First-principles data

r2SCAN+rVV10 predicts that the (10-1) face of calcium peroxide (CaO2) [C2/c, No. 15] has a VBM depth below vacuum of 5.09 eV. r²SCAN predicts that Ir3Si [Cmcm, No. 63] has a ρ of 17.19 g cm⁻³, an E_compound − E_competing phases of 108 meV per atom, a cohesive energy of 6.80 eV/atom and a density of states at the Fermi level of 0.88 per eV per atom. In experiments on Ir3Si (SeTl type, I4/mcm), the density is 18.52 g/cm³. r2SCAN, against HSE06's band edges predicts that interstitial Cu in Al2TeO6 [P42/mnm] has a donor level below the CBM of 0.57 eV, an energy of the defect's acceptor level (E_VBM = 0) of 3.66 eV and a depth ΔE of the deepest defect level from the closer of Ec and Ev of 2.03 eV. r²SCAN predicts that Zn3Pd3IrLi [R-3m, No. 166] has a G of 68 GPa and an E of 179 GPa. r²SCAN predicts that Sr3RhSn3 [C2/m] has a ρ of 5.64 g cm⁻³, an E_compound − E_competing phases of 29 meV per atom, a cohesive energy of 3.67 eV/atom and a density of states at the Fermi level of 0.52 per eV per atom. r2SCAN+rVV10 predicts that In13Ni15RbCsSb4 [R3m, No. 160] has a ρ of 7.78 g cm⁻³, an E_compound − E_competing phases of 35 meV per atom, a cohesive energy of 3.80 eV/atom and a density of states at the Fermi level of 0.40 per eV per atom. r²SCAN predicts that PtFeSc4CsTe2 [P4/mmm, No. 123] has a ΔEf of -0.96 eV/atom. r²SCAN predicts that Zr2TaSn2C2 [P-3m1] has a V/N of 17.1 Å³/atom. r²SCAN predicts that CoMn2As3 [P6_3/mmc, No. 194] has a ΔEf of -0.37 eV/atom. r²SCAN predicts that Al2Ir [Fm-3m, No. 225] has a ρ of 8.16 g cm⁻³, an E_compound − E_competing phases of 103 meV per atom, a cohesive energy of 5.55 eV/atom and a density of states at the Fermi level of 0.39 per eV per atom. HSE predicts that Ge15Si2 [F-43m, No. 216] has a theoretical minimum direct band gap of 1.47 eV, a theoretical band-gap energy (incl. SOC) of 1.46 eV, a ρ of 4.33 g cm⁻³ and an E_compound − E_competing phases of 37 meV per atom. r²SCAN predicts that hafnium(IV) nitride (Hf3N4) [Pnma, No. 62] has a G of 108 GPa and an E of 278 GPa. r²SCAN predicts that Ni2ZrEr2 [R-3, No. 148] (remark: 4f moments left out) has a magnetization M of 0.00 μB per atom. r²SCAN gives a (111)-oriented pyrochlore neodymium zirconate surface a surface formation energy of 1.12 J/m². r²SCAN gives Zr19Te20 [Pm, No. 6] a bulk modulus B0 of 89 GPa. r²SCAN predicts that molybdenum trioxide (MoO3) [I23, No. 197] has a V/N of 13.4 Å³/atom. Experimentally, MoO3 (Pnma) has a volume of 12.68 Å³/atom (diffraction). r²SCAN predicts that CaHf3N4 [Cmmm] has a surface energy of the most stable facet and termination of 0.97 J/m² and a work function ϕ of the energetically favoured termination of the easiest-to-form crystal face of 1.35 eV. r²SCAN predicts that CoNi2B3 [Cmcm] has a V/N of 7.8 Å³/atom. HSE gives Ti2SnO6 [Fddd] a magnetization M of 0.00 μB per atom. a learned potential, on a structure that the potential relaxed and DFT didn't predicts that RhCaTe3 [P2_1/c, No. 14] has a MLIP-relaxed volume (no DFT relaxation) of 27.64 Å³/atom, a ΔEf with both energy and relaxation from an ML potential instead of DFT of -0.916 eV/atom and a MLP-predicted formation energy with respect to competing phases for a structure relaxed by the MLP only, without DFT of 129 meV per atom. r²SCAN gives AlPtNb [Cmcm, No. 63] a maximum on-site magnetic moment of 0.46 μ_B, a magnetic polarization J of 0.00 T, an unsigned degree of spin polarisation at EF of 0.00 % and an energy of the lowest non-ferromagnetic order relative to the ferromagnetic state of -17 meV per magnetic atom. r2SCAN+rVV10 gives the (0001) surface of Bi2GeS4 [R-3m] a VBM depth below vacuum of 6.25 eV. r²SCAN predicts that Ga3Y [P6_3/mmc, No. 194] (elements: metals) has a lowest antisite pair formation energy of 3.12 eV. r2SCAN+rVV10 predicts that Ag4SrBaSi2S8 [P222, No. 16] has a ΔEf of -1.05 eV/atom.